{"compound": "gamma-tellurium dioxide", "method": "r²SCAN", "G-modulus [GPa]": 29, "E-modulus [GPa]": 65, "experiment": "TeO2 (P41212): Young's modulus 45 GPa; TeO2 (paratellurite, P41212): shear modulus 19 GPa (298 K, isotropic average)"}
{"compound": "MgAl2Te4", "space_group": "I-4", "method": "r²SCAN+rVV10", "bulk elastic modulus [GPa]": 32}
{"compound": "monoclinic PtAuInBi", "space_group": "P2₁/m, #11", "method": "r²SCAN", "atomic volume [Å^3/atom]": 22.2}
{"compound": "MgCdZn2Te4", "space_group": "R3m", "system": "carriers: both", "method": "HSE06", "minimum direct CB1–CB2 splitting near the CBM (HSE06, up to 5 eV) [eV]": 0.60, "HSE06 hole effective mass along the lightest direction [m_0]": 0.28, "mh* in the heaviest direction (HSE06) [m_0]": 15.7, "assured HSE06 hole DOS effective mass [m_0]": 0.61, "p-type Fermi surface complexity factor calculated with the HSE06 hybrid functional": 1.8, "assured valence-band Fermi surface complexity factor Nv*K* from HSE06": 1.8}
{"compound": "cubic perovskite barium ruthenate(210) slab", "space_group": "Pm-3m, #221", "method": "r²SCAN", "E_surf [J m-2]": 1.24}
{"compound": "monoclinic chromium tantalate", "space_group": "P2/m, #10", "system": "temperature: 300", "method": "Boltzmann equation in the hybrid HSE06", "mean relative phonon linewidth at 300 K (BTE, HSE06) [%]": 1.70, "wave-like tunneling fraction of κL at 300 K from the Boltzmann transport equation with HSE06 [%]": 3.00}
{"compound": "orthorhombic BaGeO₂", "space_group": "Pnma, #62", "method": "r²SCAN+rVV10", "crystal density [g/cc]": 5.17, "cohesive energy Ec [eV per atom]": 5.31}
{"compound": "rhombohedral lanthanum indate", "space_group": "R-3, #148", "method": "HSE06", "atomic volume [Å^3/atom]": 15.0, "experiment": "LaInO3 (Pnma): volume 13.97 Å³/atom (295 K, diffraction)"}
{"compound": "tetragonal TiTaVO₆", "space_group": "P4₂nm, #102", "method": "HSE06", "calculated minimum vertical gap between the valence and conduction bands [eV]": 2.60}
{"compound": "orthorhombic Ge₃O₃N₂", "space_group": "Cmc2₁, #36", "system": "wavelength: 248, thickness: 2000, diameter: 50, bias: 3, gap: HSE06, bands: hse06", "method": "a photodiode's simulation (drift-diffusion, with HSE06's gap and carriers and r²SCAN's spectrum)", "bandwidth (BW) as a photodiode [GHz]": 4.62, "QE at 248 nm [%]": 100, "bandwidth-efficiency product [GHz]": 4.62, "saturation current density J_sat [A/cm²]": 536.8}
{"compound": "triclinic HfGeBr₄Cl₂", "space_group": "P1, #1", "method": "r²SCAN with the gap of HSE06, with independent particles", "optical constant k of the film at 193 nm": 1.04, "refractive index n of the film at 193 nm": 2.06}
{"compound": "WMo2Sb4AsTe2", "space_group": "I4/mmm", "system": "(112) surface", "method": "r²SCAN+rVV10", "E_surf [J m-2]": 1.29}
{"compound": "cubic Sr₂AlWO₆", "space_group": "Fm-3m, #225", "method": "r²SCAN+rVV10", "crystal density [g/cc]": 6.95, "decomposition energy (negative if stable) [meV per atom]": 41, "cohesive energy Ec [eV per atom]": 6.38, "DOS(EF) [per eV per atom]": 0.33}
{"compound": "rhombohedral K₃C₄S", "space_group": "R-3m, #166", "method": "r²SCAN+rVV10", "minimum plasma frequency over all directions [eV]": 0.02, "free-carrier plasma frequency along the direction where it is highest [eV]": 2.88, "unscreened plasma frequency along a [eV]": 2.88, "plasma frequency for light polarized along b [eV]": 2.88, "plasma energy along the c direction [eV]": 0.02, "root-mean-square Fermi speed ⟨v_F²⟩^(1/2) [10⁵ m/s]": 5.84}
{"compound": "tetragonal MgPd₂Ag(213) slab", "space_group": "I4/mmm, #139", "method": "r²SCAN", "E_surf [J m-2]": 1.40}
{"compound": "orthorhombic La₂InN₃", "space_group": "Pnma, #62", "method": "HSE06, on the structure from r²SCAN", "ε∞ (HSE06)": 7.69}